Task: estimate the r2SCAN result for GeO₄Sn in Cmmm, no. 65 (biaxially strained by +1.2% in the (100) plane).
Answer: calculated band-gap energy 1.56 eV

Task: estimate the GW (G0W0 from PBEsol) result for LiF2H in R-3m (+1.5% biaxial strain in the (11-20) plane).
Answer: calculated band-gap energy 12.53 eV

Q: What does HSE06 give for Cl₄LiLu in I4₁/a, no. 88 (biaxially strained by -1.2% in the (100) plane)?
A: The calculated band-gap energy is 6.21 eV.

Q: What does HSE06+D3 give for Ga₂InSe₂Te in P3m1, no. 156 (at p = 0.5 GPa)?
A: The calculated band-gap energy is 0.93 eV.

Q: What does PBE0@PBE give for Ba₃Nb₂O₉Sr in P6₃/mmc, no. 194 (ε_biax = +3% in the (0001) plane, all other strains zero)?
A: The calculated band-gap energy is 5.91 eV.

Task: estimate the PBEsol result for monoclinic Cu₂S₃Si.
Answer: calculated band-gap energy 1.23 eV
In experiments on Cu2S3Si (Cc), the band gap is 2.56 eV (powder).

Task: estimate the HSE06 result for In₂TiZn in P4/mmm, no. 123.
Answer: calculated band-gap energy 0.00 eV

Q: What does r2SCAN give for Cs₃FH₂ in I4/mmm, no. 139?
A: The calculated band-gap energy is 2.98 eV.

Q: What does LDA give for C₁₃H₁₁Br₂N₂Sb in Cm, no. 8 (ε_biax = +2% in the (001) plane, all other strains zero)?
A: The calculated band-gap energy is 1.91 eV.

Q: What does HSE06 give for SiTe₂ in P2₁/c, no. 14?
A: The calculated band-gap energy is 1.60 eV.

Q: What does LDA give for GaSSeTl in P3m1, no. 156 (under uniaxial strain of +2.25% in the [11̄00] direction)?
A: The calculated band-gap energy is 0.19 eV.

Task: estimate the WC result for MgRuCuZn in Pmmm (+1.2% biaxial strain in the (001) plane).
Answer: calculated band-gap energy 0.00 eV